crystal  space group  case  functional  result  experiment
NaLiSc2S4  P3m1  -1.5% biaxial strain in the (0001) plane  sX-LDA  calculated smallest valence-to-conduction band gap at the same k-point 3.255 eV  -
Br2 Ge1 I1  C2/m  at 3 GPa  GLLB-SC  calculated smallest valence-to-conduction band gap at the same k-point 3.407 eV  -
ZnSiO3  R32  -1.5% biaxial strain in the (0001) plane, other dimensions held  HSE06@PBE  calculated smallest valence-to-conduction band gap at the same k-point 6.014 eV  -
Ag3 Fr1 Rb2 Sb2  R-3m  -  HSE06  calculated smallest valence-to-conduction band gap at the same k-point 1.806 eV  -
BaSr2Mg3O6  C2  -  PBEsol  calculated smallest valence-to-conduction band gap at the same k-point 3.248 eV  -
orthorhombic silver indium disulfide  -  -  HSE06  calculated smallest valence-to-conduction band gap at the same k-point 1.649 eV; median optical transition energy 6.508 eV  band gap 2.01 eV (10 K, photoluminescence)
Ca1 O8 Sc4 Sr1  Amm2  on the lattice of SrCaY4O8  M06-SX  calculated smallest valence-to-conduction band gap at the same k-point 5.209 eV  -
Ge1 O6 Pb1 Se1  P312  +0.75% uniaxial strain along [0001]  LDA  calculated smallest valence-to-conduction band gap at the same k-point 1.967 eV  -
S1 Se1 W1  Pm  -  HSE06@PBE  calculated smallest valence-to-conduction band gap at the same k-point 1.695 eV  S1 Se1 W1 (alloy, P63/mmc): optical gap 1.77 eV (1 layer, micro-photoluminescence peak)
Al1 Cr2 Na1 O8  C2/m  -  PBEsol  calculated smallest valence-to-conduction band gap at the same k-point 2.152 eV  -
Cu2GaAlO4  P-3m1  -  LDA  calculated smallest valence-to-conduction band gap at the same k-point 2.130 eV  -
Bi3In3ZrTe8  R-3m  -  mTASK  calculated smallest valence-to-conduction band gap at the same k-point 0.748 eV  -